We ran WC on vanadium replacing Hf in tetragonal Ba3Hf2O7 (space group I4/mmm) (1 in 4) and found that its maximum site-projected spin moment is 0.909 μB.

We ran r2SCAN+rVV10 on a free-standing 2D crystal of CuC4N2H4Cl2 and found that its maximum site-projected spin moment is 0.612 μB.

We ran DFT-PBEsol on the (11-20) surface of Ta3VN4 (space group P-6m2) (5.8 Å film) and found that its maximum site-projected spin moment is 0.548 μB.

We ran DFT (LDA) on rhombohedral RuTlF6 (space group R-3) and found that its maximum site-projected spin moment is 1.948 μB.

In the lab, Ba2LaRuO6 (P-1) shows an ordered moment of 1.96 μB (powder, for Ru, neutron diffraction). We ran r2SCAN+rVV10 on rhombohedral Ba2LaRuO6 (space group R-3) (remark: not the ground state) and found that its maximum site-projected spin moment is 1.812 μB.

We ran DFT-PBEsol on triclinic CsVAsPS7 (space group P1) and found that its maximum site-projected spin moment is 1.621 μB, its ΔH_mix relative to CsVP2S7 (C2) and CsVAs2S7 (C2) is -4.519 meV/atom, its density of states within about 0.4 eV of the Fermi energy is 0.273 states/eV per atom and its spin polarization around the Fermi energy is 93.81 %.

We ran DFT-PBEsol on triclinic NbSi15N16O8 (space group P1) and found that its maximum site-projected spin moment is 0.446 μB.

We ran rev-vdW-DF2+U on orthorhombic CuGeO3 (space group Pmma) (remark: not the ground state) and found that its maximum site-projected spin moment is 0.694 μB.

When tetragonal PuOBr (space group P4/nmm) is calculated with DFT-PBEsol, the maximum site-projected spin moment is 4.271 μB.

When triclinic Cr3AgO8 (space group P-1) is calculated with DFT (LDA), the maximum site-projected spin moment is 2.730 μB.

When N substituting for O in SrZnO2 (space group R-3m) (1 in 14) is calculated with DFT-PBEsol (remark: doubtful: two programs disagree under PBEsol), the maximum site-projected spin moment is 0.278 μB.

We ran DFT-r2SCAN on a (001)-oriented orthorhombic EuH2 surface (space group Pnma) (10.4 Å film) and found that its maximum site-projected spin moment is 6.557 μB.

We ran r2SCAN+D3(BJ)-ATM on a neutral Br vacancy defect in monoclinic NbOBrI2 (space group C2) (30-atom cell) (remark: doubtful: differences from other cells or methods may come from unequal k-meshes, smearings or other settings) and found that its maximum site-projected spin moment is 0.268 μB.

When a (010)-oriented monoclinic Ba2CoB2O6 surface (space group C2/m) (7.9 Å film) is calculated with r2SCAN+rVV10 (remark: not the ground state), the maximum site-projected spin moment is 2.631 μB.

We ran DFT-HSE06 on a (001)-oriented orthorhombic Rb2CuCl2Br2 surface (space group Cmce) (7.1 Å film) and found that its maximum site-projected spin moment is 0.584 μB.

When a (101)-oriented tetragonal RbCo2Se2 surface (space group I4/mmm) (7.4 Å film) is calculated with DFT-HSE06, the maximum site-projected spin moment is 2.266 μB.